Simulation summary

Calculations on Ag₂MoO₄ (silver molybdate) in Fd3̄m with PBEsol (remark: the highest of several) yield a LO phonon frequency at Γ of 838 cm-1.
Calculations on α-uranium disilicide with r2SCAN yield a cohesive energy of 5.35 eV per atom.
With PBE+D3, we obtain for KYbSiS4 in P21 an atomic volume of 23.6 Å3/atom. In experiments on it, the volume is 24.10 Å³/atom (298 K, diffraction).
Calculations on CdI2-type titanium dichloride with HSEsol yield a formation energy of -1.83 eV per atom. Experimentally, it has a formation enthalpy of -515 kJ/mol (CdI2 type).
With optB88-vdW, we obtain for B2 HfRu in Pm3̄m a formation energy of -0.81 eV per atom. Measurements on HfRu (Pm-3m) find a formation enthalpy of -183.6 kJ/mol (calorimetry).
With BLYP, we obtain for cubic europium(II) fluoride an elastic constant C33 of 108 GPa, an elastic constant C44 of 25.7 GPa and an elastic constant C66 of 25.7 GPa. When EuF2 (Fm-3m) is measured, the C44 is 29.91 GPa (single crystal).
With PBE+D3, we obtain for argutite (germanium dioxide) an atomic volume of 9.6 Å3/atom. In experiments on it, the volume is 9.21 Å³/atom (diffraction).
Calculations on Sr₃Cr₂O₈ in R3̄m with PBE0 yield a calculated minimum direct energy gap of 3.15 eV.
With r2SCAN+D3, we obtain for Li2B4O7 in I41cd a polycrystalline shear modulus G of 47.5 GPa, an E_iso of 105 GPa, an isotropic transverse contraction ratio of 0.103, an elastic constant C11 of 139 GPa, an elastic constant C12 of -5.8 GPa and an elastic constant C13 of 26.8 GPa. In experiments on it, the C11 is 135 GPa (single crystal, constant electric field), the C12 is 1.5 GPa (tetragonal) and the C13 is 33.5 GPa (tetragonal (4mm), single crystal).
With r2SCAN+U with independent particles and G0W0's gap, at long wavelengths, we obtain for alpha-chromia (DFT+U geometry obtained with the r2SCAN functional) an optical index n of 2.39 and a birefringence magnitude of 0.0369. Experiment gives it a refractive index of 2.551 (visible).
With HSE06, we obtain for stannite copper cadmium tin selenide in I4̄2m an atomic volume of 24.8 Å3/atom. Experimentally, Cu2CdSnSe4 (I-42m) has a volume of 24.26 Å³/atom (diffraction).
With r2SCAN, we obtain for rock-salt yttrium antimonide a polycrystalline shear modulus G of 40.4 GPa, an E_iso of 100 GPa, an isotropic transverse contraction ratio of 0.239, an elastic constant C11 of 153 GPa, an elastic constant C12 of 19.6 GPa and an elastic constant C13 of 19.6 GPa.